Relaxed structures from a DFT study of W on Nb's site in Nb2O5 (C2/c)

They can include metastable forms and reference structures, such as a clean host or a free molecule. Learned potentials proposed many of the starting structures, and made any amorphous part.

A periodic cell (Nb19O50W, charge +1), relaxed in r2SCAN with forces of up to 0.34 eV/Å left:
70
Lattice="6.3972 -7.3394 0.0298 -7.8231 -2.4465 5.3619 -4.9713 -7.3394 -5.4214" pbc="T T T"
Nb -0.732 -13.49 -4.054
Nb -3.548 -11.042 -4.076
O -5.245 -6.817 -4.069
W -3.526 -6.139 -4.026
O -1.727 -15.036 -3.402
O -1.744 -10.14 -3.392
O 2.172 -11.993 -2.873
O -4.268 -9.519 -2.898
O -7.113 -10.062 -2.554
O -0.706 -12.504 -2.531
O -0.708 -7.608 -2.527
O -3.239 -6.966 -2.081
O -3.228 -11.875 -2.037
O 3.165 -9.437 -1.998
Nb -4.229 -13.388 -1.375
O -6.033 -12.714 -1.355
Nb -1.422 -10.952 -1.351
O 0.367 -10.25 -1.357
Nb -7.827 -8.531 -1.384
Nb -4.256 -8.518 -1.377
O -6.041 -7.797 -1.39
Nb -1.41 -6.078 -1.351
Nb 2.155 -10.965 -1.337
Nb 2.151 -6.075 -1.348
O 0.364 -5.339 -1.348
O -2.472 -14.332 -0.701
O -8.866 -11.857 -0.716
O -2.45 -9.421 -0.712
O 3.955 -6.98 -0.672
O -2.445 -4.539 -0.71
O -4.975 -10.068 -0.219
O 1.423 -7.605 -0.168
O -4.972 -5.181 -0.219
O 1.426 -2.701 -0.174
O -4.973 -14.984 -0.124
O -7.817 -14.404 0.144
O -1.439 -11.963 0.169
O -7.848 -9.513 0.152
O -1.431 -7.067 0.172
O -1.422 -2.166 0.182
O -3.957 -12.607 0.669
O -10.402 -10.072 0.701
O -3.946 -7.705 0.659
O 2.468 -5.251 0.713
O -3.951 -2.813 0.652
O -6.754 -11.784 1.333
Nb -8.52 -11.066 1.316
Nb -4.961 -11.047 1.317
O -0.358 -9.334 1.336
Nb -2.143 -8.607 1.349
O -6.755 -6.894 1.306
Nb -8.532 -6.161 1.303
Nb -4.964 -6.166 1.311
O -0.355 -4.444 1.347
Nb -2.141 -3.717 1.338
Nb 1.424 -8.607 1.351
O -9.598 -7.718 1.939
O -3.168 -10.151 1.986
O -3.176 -5.247 1.996
O -5.687 -9.519 2.491
O -5.709 -4.617 2.471
O 0.708 -7.09 2.552
O -8.538 -5.179 2.836
O -2.14 -7.606 2.869
O -4.659 -6.976 3.367
O -4.659 -2.092 3.368
Nb -2.851 -10.973 4.037
O -1.072 -10.241 4.038
Nb -2.86 -6.069 4.04
Nb -5.685 -3.635 3.99

A periodic cell (Nb19O50W, charge -1), relaxed in r2SCAN with forces of up to 0.28 eV/Å left:
70
Lattice="6.3972 -7.3394 0.0298 -7.8231 -2.4465 5.3619 -4.9713 -7.3394 -5.4214" pbc="T T T"
Nb -0.712 -13.497 -4.06
Nb -3.547 -11.046 -4.061
O -5.264 -6.798 -4.054
W -3.516 -6.123 -4.008
O -1.75 -15.04 -3.382
O -1.774 -10.129 -3.381
O 2.172 -11.984 -2.866
O -4.282 -9.509 -2.896
O -0.718 -12.498 -2.524
O -7.109 -10.058 -2.544
O -0.706 -7.598 -2.519
O -3.223 -6.954 -2.085
O -3.234 -11.876 -2.044
O 3.169 -9.417 -2.001
Nb -4.236 -13.393 -1.356
Nb -1.429 -10.958 -1.372
O 0.362 -10.256 -1.372
Nb -7.83 -8.518 -1.389
Nb -4.253 -8.514 -1.368
O -6.035 -7.798 -1.367
Nb -1.408 -6.071 -1.354
O -6.04 -12.714 -1.349
Nb 2.15 -10.958 -1.327
Nb 2.146 -6.06 -1.337
O 0.36 -5.32 -1.342
O -2.473 -14.32 -0.686
O -8.865 -11.848 -0.706
O -2.457 -9.405 -0.692
O 3.929 -6.976 -0.662
O -2.444 -4.535 -0.693
O -4.977 -10.063 -0.214
O 1.409 -7.602 -0.166
O -4.977 -5.166 -0.218
O 1.42 -2.703 -0.167
O -4.968 -14.974 -0.121
O -7.826 -14.399 0.15
O -1.445 -11.954 0.172
O -7.842 -9.499 0.154
O -1.422 -7.059 0.177
O -1.415 -2.156 0.201
O -3.962 -12.6 0.674
O -10.383 -10.09 0.674
O -3.944 -7.691 0.66
O 2.454 -5.251 0.704
O -3.933 -2.802 0.653
O -6.765 -11.759 1.315
Nb -8.546 -11.044 1.306
Nb -4.973 -11.039 1.328
Nb -2.14 -8.607 1.344
O -6.753 -6.882 1.313
Nb -4.98 -6.156 1.321
Nb -8.541 -6.138 1.303
Nb -2.149 -3.718 1.348
O -0.356 -9.33 1.352
Nb 1.429 -8.593 1.364
O -0.365 -4.434 1.354
O -3.17 -10.141 1.995
O -9.589 -7.706 1.952
O -3.179 -5.25 2.013
O -5.697 -9.508 2.498
O -5.698 -4.612 2.491
O 0.696 -7.09 2.559
O -2.146 -7.601 2.869
O -8.536 -5.167 2.852
O -4.665 -6.969 3.363
O -4.657 -2.092 3.374
O -1.083 -10.225 4.039
Nb -2.863 -6.059 4.041
Nb -5.7 -3.618 4.022
Nb -2.86 -10.972 4.05

A periodic cell (Nb19O50W, atomic moments summing to 0.9 μB), relaxed in r2SCAN with forces of up to 0.34 eV/Å left:
70
Lattice="6.3972 -7.3394 0.0298 -7.8231 -2.4465 5.3619 -4.9713 -7.3394 -5.4214" pbc="T T T"
Nb -0.717 -13.495 -4.067
Nb -3.545 -11.046 -4.078
O -5.257 -6.807 -4.069
W -3.516 -6.131 -4.023
O -1.74 -15.043 -3.399
O -1.757 -10.138 -3.398
O 2.167 -11.988 -2.882
O -4.271 -9.515 -2.905
O -7.103 -10.062 -2.556
O -0.715 -12.506 -2.533
O -0.707 -7.604 -2.532
O -3.228 -6.961 -2.092
O -3.235 -11.876 -2.046
O 3.168 -9.428 -2.008
Nb -4.229 -13.393 -1.372
O -6.035 -12.717 -1.355
Nb -1.423 -10.962 -1.371
O 0.365 -10.253 -1.379
Nb -7.825 -8.526 -1.395
Nb -4.249 -8.517 -1.38
O -6.034 -7.8 -1.384
Nb -1.408 -6.074 -1.361
Nb 2.152 -6.069 -1.352
O 0.363 -5.333 -1.352
Nb 2.153 -10.961 -1.342
O -2.464 -14.324 -0.699
O -8.862 -11.855 -0.721
O -2.451 -9.416 -0.71
O 3.941 -6.982 -0.679
O -2.442 -4.539 -0.71
O -4.974 -10.066 -0.224
O 1.416 -7.605 -0.175
O -4.974 -5.172 -0.227
O 1.421 -2.706 -0.181
O -4.963 -14.98 -0.13
O -7.82 -14.404 0.14
O -7.843 -9.506 0.144
O -1.435 -11.96 0.164
O -1.425 -7.066 0.164
O -1.418 -2.163 0.182
O -3.941 -2.808 0.649
O -3.955 -12.602 0.667
O -10.391 -10.091 0.674
O -3.944 -7.695 0.651
O 2.461 -5.25 0.701
O -6.759 -11.77 1.314
Nb -8.535 -11.054 1.303
Nb -4.965 -11.044 1.313
O -0.354 -9.335 1.342
Nb -2.136 -8.61 1.337
Nb 1.434 -8.6 1.35
O -6.749 -6.888 1.307
Nb -8.532 -6.152 1.296
Nb -4.967 -6.158 1.308
O -0.359 -4.444 1.342
Nb -2.141 -3.717 1.335
O -9.586 -7.713 1.937
O -3.169 -10.146 1.983
O -3.174 -5.249 1.997
O -5.693 -9.513 2.485
O -5.698 -4.615 2.479
O 0.701 -7.094 2.551
O -8.535 -5.172 2.836
O -2.142 -7.604 2.858
O -4.661 -6.976 3.359
O -4.653 -2.094 3.365
Nb -2.852 -10.974 4.033
O -1.077 -10.228 4.03
Nb -2.859 -6.065 4.033
Nb -5.691 -3.624 4.004

A periodic cell (Nb47O120W, charge +1), relaxed in r2SCAN:
168
Lattice="-12.7944 0 -0.0595 -3.5454 7.3394 -10.813 -3.5454 -7.3394 -10.813" pbc="T T T"
O -17.491 -0.281 -20.919
O -7.35 0.52 -20.268
O -10.229 -0.355 -19.642
O -12.763 0.279 -19.147
O -15.62 -0.27 -18.784
O -11.738 -2.08 -18.257
O -18.15 0.382 -18.344
Nb -9.937 -1.184 -17.579
Nb -6.37 -1.182 -17.578
O -8.149 -0.45 -17.595
Nb -16.326 1.266 -17.616
Nb -12.757 1.268 -17.615
O -14.55 1.997 -17.626
O -17.361 -2.075 -16.972
O -17.361 2.803 -16.979
O -10.961 0.364 -16.938
O -13.49 -0.272 -16.458
O -7.092 -2.719 -16.417
O -7.09 2.167 -16.427
O -16.334 0.279 -16.092
O -9.935 2.73 -16.059
O -9.932 -2.165 -16.046
O -12.46 -2.802 -15.558
O -12.457 2.085 -15.569
O -6.057 -0.355 -15.545
O -8.874 -4.435 -14.88
Nb -10.661 -3.712 -14.883
Nb -7.088 -3.71 -14.884
O -15.268 -1.987 -14.915
Nb -17.055 -1.268 -14.919
Nb -13.485 -1.254 -14.925
O -8.871 0.459 -14.889
Nb -10.655 1.186 -14.887
Nb -7.084 1.185 -14.889
O -15.267 2.901 -14.926
Nb -17.053 3.625 -14.926
Nb -13.481 3.624 -14.922
O -5.281 -2.808 -14.207
O -11.68 -0.357 -14.237
O -5.283 2.088 -14.217
O -11.692 4.544 -14.237
O -14.201 0.282 -13.754
O -14.224 5.18 -13.765
O -14.21 -4.629 -13.71
O -7.802 -2.169 -13.718
O -7.807 2.725 -13.725
O -17.046 -5.171 -13.383
O -10.655 -2.719 -13.352
O -17.046 -0.275 -13.391
O -10.657 2.182 -13.358
O -17.047 4.613 -13.393
O -13.178 -2.08 -12.871
O -13.18 2.82 -12.868
O -6.775 -4.534 -12.834
O -6.772 0.363 -12.843
O -6.777 5.252 -12.843
Nb -11.373 -6.08 -12.192
Nb -7.795 -6.075 -12.187
O -9.588 -5.355 -12.178
Nb -14.168 -3.597 -12.21
Nb -4.97 -3.63 -12.165
O -15.97 -2.925 -12.198
Nb -11.358 -1.168 -12.195
Nb -7.788 -1.178 -12.187
O -9.578 -0.45 -12.186
Nb -14.196 1.271 -12.222
Nb -4.971 1.27 -12.166
O -15.98 1.997 -12.222
Nb -11.38 3.725 -12.192
Nb -7.803 3.712 -12.191
O -9.591 4.442 -12.187
Nb -14.21 6.151 -12.236
Nb -4.977 6.153 -12.171
O -12.413 -4.541 -11.535
O -5.991 -2.088 -11.515
O -12.391 0.365 -11.548
O -5.995 2.813 -11.516
O -12.414 5.278 -11.523
O -14.913 -0.279 -11.057
O -14.913 -5.201 -10.955
O -8.515 -2.727 -11.023
O -8.518 2.172 -11.023
O -14.915 4.643 -11.039
O -8.513 7.062 -11.019
O -11.394 -7.064 -10.653
O -11.373 -2.173 -10.664
O -11.371 2.736 -10.664
O -4.95 -4.622 -10.631
O -4.965 0.281 -10.635
O -4.963 5.182 -10.629
O -13.893 -2.818 -10.169
O -13.888 2.091 -10.174
O -7.468 -5.257 -10.128
O -7.487 -0.36 -10.141
O -7.486 4.535 -10.143
W -14.885 -6.143 -9.472
Nb -5.69 -6.145 -9.476
O -10.3 -4.439 -9.498
Nb -12.077 -3.704 -9.506
Nb -8.509 -3.704 -9.487
O -3.899 -1.992 -9.463
Nb -14.913 -1.258 -9.522
Nb -5.684 -1.26 -9.468
O -10.299 0.461 -9.498
Nb -12.084 1.184 -9.499
Nb -8.511 1.185 -9.491
O -3.897 2.905 -9.469
Nb -14.908 3.63 -9.52
Nb -5.685 3.629 -9.469
O -10.291 5.344 -9.48
Nb -12.058 6.063 -9.493
Nb -8.495 6.076 -9.489
O -13.145 -5.268 -8.874
O -13.106 -0.362 -8.851
O -13.109 4.549 -8.851
O -6.706 -2.807 -8.82
O -6.708 2.09 -8.817
O -2.797 -4.654 -8.307
O -9.231 -2.17 -8.328
O -2.834 0.279 -8.298
O -9.23 2.726 -8.322
O -2.838 5.173 -8.294
O -12.082 -2.732 -7.969
O -12.078 2.177 -7.97
O -5.668 -5.171 -7.947
O -5.679 -0.275 -7.934
O -5.676 4.62 -7.938
O -14.601 -2.095 -7.477
O -14.598 2.814 -7.478
O -8.187 -4.531 -7.447
O -8.201 0.363 -7.443
Nb -6.4 -3.616 -6.771
Nb -2.819 -3.629 -6.763
O -4.601 -2.913 -6.785
Nb -12.798 -1.175 -6.803
Nb -9.225 -1.175 -6.796
O -11.012 -0.455 -6.802
Nb -6.399 1.269 -6.769
Nb -2.827 1.271 -6.766
O -4.612 1.995 -6.767
Nb -12.794 3.714 -6.799
Nb -9.222 3.717 -6.792
O -11.009 4.442 -6.799
O -13.819 0.364 -6.153
O -7.419 -2.079 -6.12
O -7.422 2.812 -6.115
O -9.942 -2.725 -5.636
O -3.548 -0.278 -5.606
O -9.948 2.177 -5.62
O -12.792 -2.17 -5.278
O -12.792 2.73 -5.267
O -6.396 0.283 -5.235
O -2.52 -2.815 -4.743
O -8.919 -0.358 -4.747
O -2.519 2.087 -4.719
O -5.329 -1.989 -4.079
Nb -7.114 -1.26 -4.073
Nb -3.541 -1.266 -4.076
O -11.726 0.457 -4.101
Nb -13.512 1.182 -4.104
Nb -9.942 1.183 -4.093
O -1.742 -0.362 -3.402
O -8.141 2.087 -3.412
O -4.262 0.276 -2.905
O -7.11 -0.276 -2.535
O -9.638 0.357 -2.038
O -12.444 -0.451 -1.408
O -2.441 0.365 -0.697

A periodic cell (Nb19O50W, charge +1), relaxed in HSE06 with forces of up to 0.12 eV/Å left:
70
Lattice="6.3972 -7.3394 0.0298 -7.8231 -2.4465 5.3619 -4.9713 -7.3394 -5.4214" pbc="T T T"
Nb -0.759 -13.475 -4.068
Nb -3.534 -11.028 -4.06
O -5.258 -6.74 -4.06
W -3.526 -6.136 -4.012
O -1.723 -15.003 -3.397
O -1.731 -10.113 -3.389
O 2.198 -12.004 -2.804
O -4.23 -9.53 -2.831
O -0.742 -12.492 -2.596
O -7.152 -10.045 -2.62
O -0.742 -7.594 -2.592
O -3.248 -6.993 -2.07
O -3.234 -11.897 -2.043
O 3.16 -9.465 -1.999
Nb -4.216 -13.391 -1.369
O -6.033 -12.812 -1.363
Nb -1.431 -10.957 -1.365
O 0.371 -10.354 -1.353
Nb -7.846 -8.54 -1.396
Nb -4.248 -8.529 -1.361
O -6.046 -7.908 -1.379
Nb -1.421 -6.084 -1.365
Nb 2.173 -10.972 -1.318
Nb 2.168 -6.084 -1.338
O 0.366 -5.446 -1.349
O -2.468 -14.354 -0.7
O -8.855 -11.886 -0.712
O -2.445 -9.451 -0.707
O 3.96 -7.007 -0.668
O -2.44 -4.564 -0.701
O -4.939 -10.058 -0.15
O -4.952 -14.964 -0.076
O 1.462 -7.593 -0.104
O -4.934 -5.166 -0.148
O 1.464 -2.689 -0.108
O -7.852 -14.419 0.076
O -1.472 -11.975 0.101
O -7.886 -9.528 0.086
O -1.465 -7.08 0.103
O -1.457 -2.182 0.114
O -3.959 -12.577 0.657
O -10.415 -10.052 0.704
O -3.952 -7.68 0.654
O 2.461 -5.224 0.707
O -3.956 -2.784 0.651
O -6.748 -11.684 1.333
Nb -8.52 -11.059 1.307
Nb -4.939 -11.04 1.332
O -0.357 -9.229 1.336
Nb -2.156 -8.598 1.332
O -6.758 -6.786 1.307
Nb -8.546 -6.151 1.285
Nb -4.949 -6.16 1.325
O -0.353 -4.334 1.346
Nb -2.155 -3.707 1.327
Nb 1.435 -8.596 1.363
O -9.598 -7.691 1.949
O -3.16 -10.125 1.991
O -3.167 -5.222 1.999
O -5.67 -4.632 2.538
O -5.648 -9.533 2.554
O 0.747 -7.093 2.608
O -2.175 -7.595 2.799
O -8.575 -5.166 2.765
O -4.662 -7.005 3.363
O -4.669 -2.119 3.363
Nb -2.862 -10.981 4.025
O -1.07 -10.35 4.037
Nb -2.866 -6.08 4.025
Nb -5.669 -3.648 4.004

A periodic cell (Nb19O50W, net moment 1 μB), relaxed in HSE06 with forces of up to 0.25 eV/Å left:
70
Lattice="6.3972 -7.3394 0.0298 -7.8231 -2.4465 5.3619 -4.9713 -7.3394 -5.4214" pbc="T T T"
Nb -0.704 -13.512 -4.069
Nb -3.525 -11.047 -4.072
O -5.319 -6.767 -4.057
W -3.509 -6.102 -4
O -1.737 -15.022 -3.394
O -1.747 -10.123 -3.394
O 2.164 -11.99 -2.804
O -4.235 -9.529 -2.834
O -0.763 -12.496 -2.586
O -7.142 -10.047 -2.62
O -0.751 -7.596 -2.588
O -3.245 -6.987 -2.078
O -3.255 -11.898 -2.038
O 3.156 -9.457 -2.008
Nb -4.218 -13.399 -1.361
O -6.031 -12.814 -1.357
Nb -1.421 -10.979 -1.388
O 0.362 -10.345 -1.36
Nb -7.835 -8.53 -1.403
Nb -4.235 -8.535 -1.365
O -6.036 -7.903 -1.378
Nb -1.416 -6.081 -1.37
Nb 2.167 -10.972 -1.322
Nb 2.17 -6.08 -1.33
O 0.368 -5.443 -1.343
O -2.453 -14.34 -0.7
O -8.841 -11.901 -0.726
O -2.447 -9.449 -0.714
O 3.949 -7.009 -0.668
O -2.441 -4.566 -0.705
O -4.924 -14.968 -0.09
O -4.938 -10.051 -0.149
O 1.456 -7.599 -0.106
O -4.937 -5.151 -0.142
O 1.45 -2.714 -0.122
O -7.856 -14.426 0.075
O -1.472 -11.966 0.101
O -7.86 -9.514 0.075
O -1.461 -7.079 0.097
O -1.462 -2.186 0.104
O -10.359 -10.129 0.644
O -3.965 -12.574 0.667
O -3.951 -7.665 0.658
O 2.447 -5.225 0.694
O -3.954 -2.782 0.658
O -6.769 -11.656 1.304
Nb -8.585 -11.031 1.288
Nb -4.973 -11.043 1.33
O -0.358 -9.225 1.342
Nb -2.159 -8.605 1.323
O -6.747 -6.775 1.312
Nb -8.547 -6.145 1.287
Nb -4.954 -6.143 1.338
O -0.359 -4.338 1.345
Nb -2.152 -3.708 1.327
Nb 1.442 -8.593 1.369
O -3.165 -10.119 1.991
O -9.539 -7.679 1.953
O -3.154 -5.224 1.999
O -5.652 -9.53 2.56
O 0.74 -7.09 2.606
O -5.645 -4.635 2.574
O -2.173 -7.597 2.791
O -8.569 -5.154 2.771
O -4.656 -7.011 3.362
O -4.663 -2.114 3.366
Nb -2.864 -10.982 4.017
O -1.078 -10.339 4.032
Nb -2.863 -6.084 4.026
Nb -5.673 -3.619 4.045

A periodic cell (Nb19O50W, charge -1), relaxed in HSE06 with forces of up to 0.21 eV/Å left:
70
Lattice="6.3972 -7.3394 0.0298 -7.8231 -2.4465 5.3619 -4.9713 -7.3394 -5.4214" pbc="T T T"
Nb -0.702 -13.514 -4.081
Nb -3.525 -11.049 -4.051
O -5.336 -6.72 -4.039
W -3.507 -6.077 -3.974
O -1.758 -15.03 -3.374
O -1.779 -10.123 -3.38
O 2.184 -11.992 -2.797
O -4.25 -9.519 -2.822
O -0.771 -12.494 -2.572
O -7.138 -10.039 -2.615
O -0.754 -7.587 -2.587
O -3.238 -6.983 -2.08
O -3.277 -11.904 -2.031
O 3.155 -9.437 -2.014
O -6.041 -12.803 -1.35
Nb -1.419 -10.997 -1.408
O 0.357 -10.354 -1.373
Nb -7.831 -8.519 -1.404
O -6.031 -7.892 -1.364
Nb -1.421 -6.08 -1.373
Nb -4.23 -13.411 -1.343
Nb 2.165 -10.966 -1.307
Nb -4.232 -8.536 -1.345
Nb 2.16 -6.069 -1.325
O 0.365 -5.429 -1.336
O -2.456 -14.337 -0.69
O -8.835 -11.9 -0.722
O -2.444 -9.434 -0.7
O 3.932 -7.003 -0.666
O -2.438 -4.568 -0.695
O -4.932 -14.962 -0.083
O -4.935 -10.037 -0.135
O 1.451 -7.602 -0.1
O -4.939 -5.138 -0.136
O 1.445 -2.696 -0.096
O -7.858 -14.422 0.081
O -1.482 -11.963 0.107
O -7.853 -9.51 0.073
O -1.456 -7.073 0.098
O -1.466 -2.18 0.11
O -10.313 -10.117 0.641
O -3.982 -12.573 0.675
O -3.949 -7.65 0.664
O 2.424 -5.219 0.691
O -3.951 -2.776 0.672
O -6.771 -11.639 1.295
Nb -8.609 -11.015 1.278
Nb -4.989 -11.044 1.343
Nb -2.161 -8.608 1.318
O -6.738 -6.771 1.319
Nb -8.547 -6.123 1.292
Nb -2.156 -3.706 1.334
O -0.361 -9.221 1.353
Nb 1.447 -8.585 1.381
Nb -4.966 -6.13 1.352
O -0.369 -4.332 1.355
O -3.168 -10.107 1.998
O -9.533 -7.652 1.957
O -3.147 -5.218 2.014
O -5.666 -9.518 2.564
O 0.723 -7.092 2.615
O -5.638 -4.632 2.598
O -2.174 -7.589 2.789
O -8.56 -5.134 2.784
O -4.664 -7.007 3.365
O -4.668 -2.108 3.382
Nb -2.871 -10.977 4.022
O -1.086 -10.317 4.047
Nb -2.864 -6.078 4.028
Nb -5.687 -3.603 4.074

A periodic cell (Nb19O50W, charge -1, net moment 2 μB), relaxed in HSE06 with forces of up to 0.23 eV/Å left:
70
Lattice="6.3972 -7.3394 0.0298 -7.8231 -2.4465 5.3619 -4.9713 -7.3394 -5.4214" pbc="T T T"
Nb -0.697 -13.509 -4.08
O 1.065 -14.065 -4.044
Nb -3.533 -11.067 -4.036
W -3.5 -6.078 -3.959
O -1.734 -15.034 -3.388
O -1.755 -10.11 -3.385
O 2.174 -11.98 -2.791
O -4.251 -9.531 -2.821
O -0.754 -12.473 -2.595
O -7.135 -10.043 -2.618
O -0.738 -7.582 -2.582
O -3.264 -11.919 -2.016
O 3.149 -9.443 -1.999
O -3.219 -7.009 -2.045
O -6.055 -12.79 -1.363
Nb -1.45 -11.001 -1.399
Nb -7.828 -8.516 -1.404
Nb -4.236 -8.533 -1.355
O -6.033 -7.882 -1.376
Nb -1.435 -6.074 -1.366
Nb -4.264 -13.48 -1.313
Nb 2.148 -10.95 -1.297
O 0.342 -10.343 -1.347
Nb 2.155 -6.077 -1.319
O 0.357 -5.436 -1.342
O -2.414 -14.334 -0.699
O -8.844 -11.897 -0.719
O -2.45 -9.439 -0.699
O 3.938 -7.001 -0.662
O -2.451 -4.558 -0.7
O -4.89 -14.941 -0.145
O -4.946 -10.036 -0.134
O 1.446 -7.604 -0.12
O -4.947 -5.137 -0.125
O 1.449 -2.708 -0.08
O -7.868 -14.417 0.073
O -1.471 -11.963 0.106
O -7.841 -9.512 0.076
O -1.456 -7.064 0.109
O -1.464 -2.177 0.11
O -10.33 -10.123 0.648
O -3.958 -12.55 0.692
O -3.961 -7.651 0.672
O 2.417 -5.227 0.692
O -3.952 -2.768 0.655
O -6.77 -11.66 1.302
Nb -8.602 -11.012 1.289
Nb -4.989 -11.04 1.34
Nb -2.162 -8.605 1.321
O -6.75 -6.766 1.324
Nb -8.548 -6.119 1.298
O -0.378 -4.334 1.342
Nb -2.165 -3.7 1.328
O -0.369 -9.223 1.353
Nb 1.435 -8.561 1.388
Nb -4.962 -6.134 1.354
O -9.513 -7.652 1.95
O -3.161 -10.106 2.009
O -3.165 -5.212 2.004
O -5.657 -9.523 2.564
O 0.757 -7.087 2.565
O -5.651 -4.633 2.602
O -2.181 -7.583 2.789
O -8.567 -5.136 2.794
O -4.673 -7.009 3.364
O -4.664 -2.118 3.37
Nb -2.868 -10.973 4.022
O -1.08 -10.329 4.047
Nb -2.871 -6.073 4.024
Nb -5.678 -3.611 4.076

A periodic cell (Nb19O50W, charge +1), relaxed in DD-RSH-CAM with forces of up to 0.16 eV/Å left:
70
Lattice="6.3972 -7.3394 0.0298 -7.8231 -2.4465 5.3619 -4.9713 -7.3394 -5.4214" pbc="T T T"
Nb -0.765 -13.467 -4.076
Nb -3.527 -11.02 -4.052
O -5.258 -6.706 -4.057
W -3.524 -6.129 -4.005
O -1.721 -14.989 -3.391
O -1.726 -10.102 -3.383
O 2.212 -12.011 -2.782
O -4.213 -9.538 -2.809
O -0.757 -12.484 -2.617
O -7.169 -10.035 -2.642
O -0.757 -7.586 -2.613
O -3.252 -7.003 -2.074
O -3.236 -11.907 -2.048
O 3.157 -9.477 -2.004
Nb -4.21 -13.396 -1.362
O -6.032 -12.85 -1.365
Nb -1.435 -10.964 -1.373
O 0.371 -10.394 -1.352
Nb -7.853 -8.547 -1.405
Nb -4.244 -8.536 -1.353
O -6.047 -7.949 -1.376
Nb -1.427 -6.09 -1.374
Nb 2.179 -10.979 -1.309
Nb 2.173 -6.091 -1.33
O 0.366 -5.487 -1.349
O -2.468 -14.364 -0.695
O -8.852 -11.897 -0.708
O -2.442 -9.463 -0.702
O 3.963 -7.018 -0.663
O -2.437 -4.574 -0.695
O -4.94 -14.954 -0.054
O -4.922 -10.051 -0.128
O 1.478 -7.585 -0.082
O -4.917 -5.157 -0.125
O 1.482 -2.679 -0.084
O -7.867 -14.428 0.054
O -1.487 -11.983 0.079
O -7.904 -9.536 0.064
O -1.481 -7.089 0.079
O -1.473 -2.191 0.091
O -3.955 -7.67 0.649
O -3.958 -2.774 0.645
O -3.961 -12.566 0.65
O -10.422 -10.037 0.704
O 2.46 -5.214 0.702
O -6.748 -11.644 1.332
Nb -8.523 -11.051 1.3
Nb -4.932 -11.034 1.34
O -0.357 -9.188 1.336
Nb -2.161 -8.592 1.322
O -6.758 -6.745 1.307
Nb -4.944 -6.154 1.333
Nb -8.553 -6.144 1.276
O -0.352 -4.292 1.346
Nb -2.16 -3.7 1.319
Nb 1.44 -8.589 1.371
O -3.158 -10.114 1.995
O -9.598 -7.681 1.956
O -3.164 -5.212 2.004
O -5.631 -9.541 2.576
O 0.763 -7.099 2.627
O -5.653 -4.641 2.561
O -8.591 -5.159 2.742
O -2.19 -7.587 2.776
O -4.664 -7.016 3.358
O -4.672 -2.13 3.358
Nb -2.867 -10.989 4.017
O -1.07 -10.391 4.036
Nb -2.87 -6.088 4.016
Nb -5.663 -3.655 4.012

A periodic cell (Nb19O50W, net moment 1 μB), relaxed in DD-RSH-CAM with forces of up to 0.29 eV/Å left:
70
Lattice="6.3972 -7.3394 0.0298 -7.8231 -2.4465 5.3619 -4.9713 -7.3394 -5.4214" pbc="T T T"
Nb -0.707 -13.505 -4.075
Nb -3.52 -11.04 -4.065
O -5.328 -6.743 -4.058
W -3.505 -6.093 -3.993
O -1.736 -15.01 -3.388
O -1.743 -10.113 -3.389
O 2.17 -11.996 -2.78
O -4.218 -9.538 -2.812
O -0.778 -12.486 -2.607
O -7.157 -10.038 -2.643
O -0.766 -7.588 -2.609
O -3.25 -6.996 -2.084
O -3.257 -11.91 -2.043
O 3.152 -9.469 -2.012
Nb -4.212 -13.407 -1.353
O -6.03 -12.853 -1.357
Nb -1.427 -10.985 -1.395
O 0.361 -10.382 -1.356
Nb -7.841 -8.537 -1.413
Nb -4.231 -8.541 -1.358
O -6.036 -7.942 -1.378
Nb -1.422 -6.088 -1.379
Nb 2.171 -10.979 -1.313
Nb 2.176 -6.087 -1.32
O 0.368 -5.484 -1.342
O -2.451 -14.35 -0.694
O -8.836 -11.914 -0.721
O -2.446 -9.459 -0.709
O 3.951 -7.019 -0.662
O -2.44 -4.575 -0.702
O -4.91 -14.961 -0.068
O -4.922 -10.041 -0.127
O 1.473 -7.591 -0.084
O -4.921 -5.141 -0.118
O 1.466 -2.709 -0.101
O -7.87 -14.436 0.054
O -1.487 -11.974 0.078
O -7.875 -9.522 0.052
O -1.478 -7.088 0.073
O -1.478 -2.195 0.08
O -10.357 -10.127 0.634
O -3.967 -12.562 0.662
O -3.954 -7.654 0.654
O 2.444 -5.214 0.688
O -3.956 -2.771 0.653
O -6.77 -11.615 1.304
Nb -8.593 -11.022 1.279
Nb -4.969 -11.035 1.337
O -0.359 -9.184 1.343
Nb -2.165 -8.597 1.314
O -6.747 -6.733 1.312
Nb -8.553 -6.138 1.279
Nb -4.947 -6.135 1.348
O -0.359 -4.299 1.345
Nb -2.157 -3.701 1.318
Nb 1.448 -8.586 1.377
O -3.162 -10.107 1.996
O -9.531 -7.667 1.962
O -3.15 -5.213 2.004
O -5.636 -9.538 2.583
O 0.757 -7.097 2.627
O -5.627 -4.644 2.597
O -8.586 -5.144 2.747
O -2.188 -7.589 2.77
O -4.658 -7.023 3.357
O -4.666 -2.125 3.359
Nb -2.869 -10.988 4.009
O -1.077 -10.381 4.031
Nb -2.867 -6.092 4.017
Nb -5.666 -3.627 4.055
